[revTPSS] indium aluminum nitride (InAlN2) [R3m, no. 160], +1.6% uniaxial strain along [0001] (remark: doubtful: the gap is so narrow that the bands may be inverted): electron effective mass m* = 0.07 m_e
[LAK] tantalum tungsten niobium phosphide (TaWNbP3) [Cm, no. 8] (remark: doubtful: it includes the strain energy of another functional's geometry): E_f = -0.75 eV/atom
[r2SCAN meta-GGA] cesium scandium niobium oxide (CsScNb2O7) [P4/mmm, no. 123]: reciprocal of the direction-averaged inverse hole effective mass = 1.366 m_e
[PET-OMat-S (machine-learned potential)] IrCo2Ag intermetallic [P3m1, no. 156]: compression modulus = 177 GPa
[PET-OMat-S (machine-learned potential)] lithium niobium oxide (LiNbO2) [P63/mmc, no. 194], -0.5% biaxial strain in the (11-20) plane: average volume per atom = 9.8 A^3/atom; vs experimental value: unstrained LiNbO2 (P63/mmc): volume = 9.66 Å³/atom (diffraction)
[r2SCAN meta-GGA] cobalt tin fluoride (CoSnF6) [Fm-3m, no. 225]: spin polarisation in the vicinity of the Fermi level = -100 %, largest local magnetic moment (spin contribution) = 2.615 Bohr magnetons
[r2SCAN meta-GGA] yttrium scandium indium nitride (YScInN3) [P3m1, no. 156] (remark: doubtful): reciprocal of the direction-averaged inverse hole effective mass = 0.432 m_e
[DFT-LDA] B2 CsBr, at 4 GPa: calculated minimum direct energy gap = 4.453 eV; vs experimental value: CsBr (Pm-3m) at ambient pressure: band gap = 7.3 eV
[revPBE] lanthanum aluminum oxide (LaAlO3) [P3m1, no. 156] (remark: doubtful: it relaxed to a cell whose proportions differ from the given one's by over 8%): average volume per atom = 14.5 A^3/atom; vs experimental value: LaAlO3 (Pm-3m): volume = 11.08 Å³/atom (diffraction)
[DFT (PBEsol)] Al3SbAs2 [I-4m2]: density ρ = 3.924 g/cm³, mean NN distance = 2.507 Å, length of lattice vector a = 4.130 Å, lattice parameter c = 17.49 Å, mean Sb-site bond distance (CN = 4) = 2.618 Å
[DFT (PBEsol)] B2 AgCd: density ρ = 10.09 g/cm³, mean NN distance = 2.867 Å, length of lattice vector a = 3.310 Å, mean Cd-site bond distance (CN = 8) = 2.867 Å; vs experimental value: a = 3.33 Å (β', B2, phase below 210 °C)
[rSCAN] SnMgSSe [R3m, no. 160] (remark: doubtful: it includes the strain energy of another functional's geometry): E_f = -0.91 eV/atom